First-principles data

PBEsol gives Ag2CdGeS2Te2 in Fmm2 a volume of 26 Å³/atom.

PET-OMat-S (machine-learned potential) gives Ti4NbWAl6 in C2/m, #12 a volume of 16 Å³/atom.

rVV10 predicts that Al4O4I3Br in Cm has a volume of 20 Å³/atom.

r²SCAN predicts that LaAgHgGa2 in F222, #22 has a volume of 22 Å³/atom.

r²SCAN predicts that Ni2PdIn in P4/mmm has a volume of 14 Å³/atom.

HISS predicts that CoNi3Cu2Sn2 in Fmmm, #69 (under 1.5 GPa) has a volume of 13 Å³/atom.

PET-MAD-S 1.6 (machine-learned potential) gives LuSc3In4 in I4/mmm, #139 a volume of 23 Å³/atom.

PBEsol gives TiCoPtCu in F-43m a volume of 13 Å³/atom.

PBEsol gives wurtzite MgO a volume of 12 Å³/atom. When MgO (Fm-3m) is measured, the volume is 9.34 Å³/atom (diffraction).

PBEsol predicts that Ta2PdSi2 in Immm, #71 has a volume of 15 Å³/atom.

rSCAN predicts that TiRu3 in Pm-3m, #221 has a volume of 14 Å³/atom.

PBEsol predicts that L12 Ni3Sn in Pm-3m (-1.5% biaxial strain in the (001) plane) has a volume of 12 Å³/atom. In experiments on unstrained Ni3Sn (Pm-3m), the volume is 13.03 Å³/atom (diffraction).

TM predicts that wurtzite BP (+0.5% biaxial strain parallel to (10-10)) has a volume of 12 Å³/atom. When unstrained BP (F-43m) is measured, the volume is 11.68 Å³/atom (diffraction).

LDA predicts that Ca2PCl in R-3m, #166 has a volume of 23 Å³/atom.

PET-OMAD-S (machine-learned potential) gives Na2SnSTe2 in P3m1, #156 a volume of 27 Å³/atom.

r²SCAN predicts that Nb2RhNiCu2Al2 in P-4m2, #115 has a volume of 14 Å³/atom.

rev-vdW-DF2 gives RuNiCuAl3 in P4mm, #99 a volume of 13 Å³/atom.

r²SCAN gives In3BP4 in Amm2, #38 a volume of 22 Å³/atom.

AM05 predicts that CsRbLi4Bi2 in Pmm2, #25 has a volume of 32 Å³/atom.

PBEsol+SOC predicts that CaYCuGa in F-43m has a volume of 22 Å³/atom.

LDA gives Y2C3N6 in C2/m, #12 a volume of 12 Å³/atom.

MACE-MPA-0 (machine-learned potential) gives Ta2GaC MAX phase in P63/mmc (-1.2% uniaxial strain along [1-100]) a volume of 14 Å³/atom.

r²SCAN gives Mo3Sb in Pm-3n, #223 a volume of 16 Å³/atom.

r²SCAN predicts that Y2Ni2Ga in Immm, #71 has a volume of 18 Å³/atom.